Simulation summary

Within GGA-PBEsol, N5Nb2Ti2V (space group R3m) (+1.5% biaxial strain parallel to (0001), zero out-of-plane strain) is found to have a density of states within about 0.2 eV of the Fermi level of 0.486 states/eV per atom.
In the lab, unstrained CuInO2 (R-3m) shows a volume of 13.60 Å³/atom (diffraction). Within SevenNet-l3i5 (machine-learned potential), delafossite copper indium oxide (space group R-3m) (+1.6% (11-20) biaxial strain) is found to have a volume of 14.4 Å³ per atom.
Within PBE+U, Rb2MnHgF6 (space group I4/mmm) is found to have an energy of formation of -2.64 eV per atom.
AlInN6Sc4 (space group C2/m) was studied in HSE06+D3(BJ), where its calculated band gap equals 2.03 eV.
Hf2InN5Sc2 (space group R-3m) (under uniaxial strain of +2% in the [11-20] direction, other dimensions fixed) was studied in GGA-PBE, where its mean distance to the nearest neighbour equals 2.275 Å, its shortest distance from Sc to its first shell of neighbours equals 2.268 Å and its longest distance from Sc to its first shell of neighbours equals 2.300 Å.
Co3FeNi3Pd (space group P-4m2) (uniaxial strain ∥ [001]: -2.4%) was studied in LDA, where its net moment equals 1.21 μB per atom.
ordered Sc0.4In0.4Ga0.2N (space group R3m) (uniaxial strain ∥ [0001]: +1%) was studied in GGA-PBEsol, where its calculated band gap equals 0.88 eV.
TaW2MoS8 (space group P-6m2) was studied in LDA (remark: doubtful: it includes the strain energy of another functional's geometry), where its energy of formation equals -1.08 eV per atom.